At the MS0 level, Ti2CoCuAl4 (R-3m) shows a calculated bandgap of 0.00 eV.
At the HSE06+D3(BJ) level, hexagonal WTi₃Se₈ (#187) (lattice fixed to that of WMo₃Se₈) (remark: doubtful: the step to a band edge, which was taken from another method's bands, may not hold here) shows a calculated bandgap of 0.15 eV.
At the DFT-PBEsol level, trigonal AuCuIn₂Sn₄ (#156) shows a calculated bandgap of 0.00 eV.
At the hybrid DFT (HSE06) level, Lu3ScGe4 (Cm) (+2% biaxial strain in the (010) plane, other dimensions held) shows a calculated bandgap of 0.00 eV.
According to DFT-PBEsol, orthorhombic CsNpAgS₃ (#63) has a calculated bandgap of 0.00 eV.
At the DFT-PBEsol level, hexagonal UCoAl (#189) (under biaxial strain of +2.25% in the (0001) plane) shows a calculated bandgap of 0.00 eV. Experiment gives unstrained UCoAl (P-62m) a band gap of 0 eV (a metal, no gap).
At the r2SCAN+rVV10 level, rhombohedral Al₂B₃N₃As₂ (#160) shows a calculated bandgap of 0.00 eV.
At the DD-RSH-CAM level, monoclinic C₅H₇N₃O₃ (#14) (external pressure of 4 GPa) shows a calculated bandgap of 4.40 eV.
According to LAK, hexagonal Pd₂Al₃ (#194) (external pressure of 6 GPa) has a calculated bandgap of 0.00 eV.
According to DFT (r2SCAN), trigonal TiRuBr₆ (#162) has a calculated bandgap of 0.87 eV.
According to hybrid DFT (HSE06), monoclinic Nb₂CoSb (#11) has a calculated bandgap of 0.00 eV.
At the TM level, tetragonal TiMoCo₃Al₃ (#115) shows a calculated bandgap of 0.00 eV.
According to CAM-B3LYP, orthorhombic Pb₃SnSe₃Te (#38) (remark: doubtful: the run may have ended in a false, metastable or unconverged electronic or spin state) has a calculated bandgap of 0.60 eV.
According to DFT-PBEsol, tetragonal InYTe₂ (#123) has a calculated bandgap of 0.00 eV.
At the vdW-DF-C09 level, tetragonal MoPt₂Cu (#139) shows a calculated bandgap of 0.00 eV.
According to GAM, Ba3SnS4 (Pmm2) has a calculated bandgap of 1.32 eV.
At the MS2 level, tetragonal Cs₂AuH₅ (#107) (-3% equibiaxial strain in (001), other strain components zero) shows a calculated bandgap of 1.51 eV.
At the r2SCAN-L level, orthorhombic Al₅Ag (#51) shows a calculated bandgap of 0.00 eV.
According to hybrid DFT (HSE06), cubic Cs₃ScF₆ (cesium hexafluoroscandate) (#225) has a calculated bandgap of 8.25 eV.
According to DD-RSH-CAM, CO2 (P42/mnm) (at 3 GPa) has a calculated bandgap of 11.97 eV.
At the DFT (r2SCAN) level, CrFe5Al2 (I4/mmm) (+2.4% uniaxial strain along [001], other dimensions held) (remark: doubtful: it relaxed to a cell whose proportions differ from the given one's by over 8%) shows a calculated bandgap of 0.00 eV.
According to DFT (r2SCAN), orthorhombic CuAlTe₂ (copper aluminum telluride) (#40) has a calculated bandgap of 0.27 eV. In the lab, CuAlTe2 (I-42d) shows a band gap of 2.06 eV.
At the DFT (r2SCAN) level, monoclinic Hg₈Cd₂SeS₅Te₄ (#8) shows a calculated bandgap of 0.00 eV.
At the HISS level, tetragonal CaPdGa₂Ge (#107) shows a calculated bandgap of 0.00 eV.